DFT results

Calculations on CrLi2Mn3O8 [C2/m] with r²SCAN+U yield a mean atomic volume of 10 Å³ per atom.
Calculations on Tl9AmSe6 [I4/m] with r²SCAN+rVV10 yield a mean atomic volume of 29 Å³ per atom.
Calculations on K3Te4U [P2/c] with r²SCAN+rVV10 yield a mean atomic volume of 38 Å³ per atom.
Calculations on C8H6Br2O [P2_12_12_1] with r²SCAN+rVV10 yield a mean atomic volume of 12 Å³ per atom.
Calculations on AlLi2Rh [F-43m] with r2SCAN yield a mean atomic volume of 13 Å³ per atom. In the lab, it shows a volume of 13.57 Å³/atom (diffraction).
Calculations on AgPSe3 [C2/m] with r²SCAN+rVV10 yield a mean atomic volume of 23 Å³ per atom.
Calculations on Br6Fr2KLa [Fm-3m] with r²SCAN+rVV10 yield a mean atomic volume of 42 Å³ per atom.
With r2SCAN, we obtain for PS4Se3Y8 [R-3m] a mean atomic volume of 22 Å³ per atom.
Calculations on MnP2RbS7 [C2] with r²SCAN+rVV10 yield a mean atomic volume of 24 Å³ per atom.
With r2SCAN, we obtain for BiAuO3 [Cmcm] a mean atomic volume of 15 Å³ per atom.
With r²SCAN+rVV10, we obtain for AgBr6U [P-31m] a mean atomic volume of 33 Å³ per atom.
With r2SCAN, we obtain for RhBiSb [P21/c] a mean atomic volume of 24 Å³ per atom.
With r2SCAN, we obtain for La4Ag3Si [P4/mmm] a mean atomic volume of 27 Å³ per atom.
Calculations on AgNi6W [P4/mmm] with r2SCAN yield a mean atomic volume of 12 Å³ per atom.
With r2SCAN, we obtain for BaCaAgAu [Amm2] a mean atomic volume of 31 Å³ per atom.
With r2SCAN, we obtain for La2Pd4Sn3 [Cmce] a mean atomic volume of 22 Å³ per atom.
With r²SCAN+rVV10, we obtain for K2Np2Te6U [C2/m] a mean atomic volume of 39 Å³ per atom.
With r2SCAN, we obtain for Ti3TaAl2C2 [P3m1] a mean atomic volume of 14 Å³ per atom.
With r2SCAN, we obtain for Al3Cu4La2Zn [P-4m2] a mean atomic volume of 19 Å³ per atom.
With r²SCAN+rVV10, we obtain for In2PbTe4Th [P2/m] a mean atomic volume of 35 Å³ per atom.
Calculations on Br3Cl4Pu3 [I-43d] with r²SCAN+rVV10 yield a mean atomic volume of 27 Å³ per atom.
Calculations on Yb2Ti(BO3)2 [C2/m] with r²SCAN+U yield a mean atomic volume of 11 Å³ per atom.
Calculations on NaCa4F10 [C2/m] with r2SCAN yield a mean atomic volume of 13 Å³ per atom.
With r²SCAN+rVV10, we obtain for C16H16N4OS [P-1] a mean atomic volume of 10 Å³ per atom.
With r2SCAN, we obtain for Ca2Mg [Cmcm] a mean atomic volume of 35 Å³ per atom.
With r2SCAN, we obtain for AuNTi2 [R-3m] a mean atomic volume of 13 Å³ per atom.
With r2SCAN, we obtain for Ru3Si2Ta [P4/mmm] a mean atomic volume of 13 Å³ per atom.
Calculations on Co5Ga [Cmmm] with r2SCAN yield a mean atomic volume of 11 Å³ per atom.
Calculations on Cs2CeW3O12 [R-3m] with r2SCAN yield a mean atomic volume of 17 Å³ per atom.
Calculations on Ga2Ni2Zn [P-3m1] with r2SCAN yield a mean atomic volume of 14 Å³ per atom.
Calculations on NbCoP2 [Pnma] with r2SCAN yield a mean atomic volume of 13 Å³ per atom.
Calculations on Li2ZrF6 [P-31m] with r2SCAN yield a mean atomic volume of 11 Å³ per atom. As measured, it has a volume of 11.12 Å³/atom (diffraction).